At the HSE06 level, Ba₅Bi₂Te₂ (#14) shows a computed band gap of 1.44 eV.
At the r²SCAN level, Ca₂MnAl₂GeSi₂ (#156) shows a shear modulus μ of 35 GPa and an elastic modulus of 88 GPa.
According to r²SCAN, Lu7HfW11SbO48 (P1) has a bulk modulus K of 93 GPa.
At the r²SCAN level, BaAl₂C₂ (#11) shows a volume per atom of 16.3 A^3/atom.
According to r²SCAN, HfZr3Mn4Si4 (Pm) has a volume per atom of 16.1 A^3/atom.
According to HSE06+D3, TlIn₃P₄S₁₆ (#81) has a total magnetic moment per atom of 0.00 μ_B/atom.
At the r²SCAN level, MnGe₂O₆(210) surface (#136) (remark: may be polar) shows a specific surface energy of 1.40 J/m2.
According to r²SCAN, Mg₄RuO₅ (#12) has a volume per atom of 9.5 A^3/atom.
At the r²SCAN level, Co₃Ge₂As (#62) shows a theoretical density of 8.44 g/cc, a decomposition energy (negative if stable) of 16 meV atom⁻¹, a cohesive energy of 4.27 eV per atom and a density of states at the Fermi energy of 0.20 per eV per atom.
Measurements on In3GaAs4 (alloy, F-43m) find a band gap of 0.57 eV (13 K, photoluminescence). According to HSE06, famatinite-type In3GaAs4 (I-42m) has a computed band gap of 0.53 eV.
At the r2SCAN+rVV10 level, MgTaN₂ (#141) shows a computed band gap of 0.00 eV.
At the r2SCAN+rVV10 level, actinium iodide(100) surface (#11) shows a specific surface energy of 0.19 J/m2.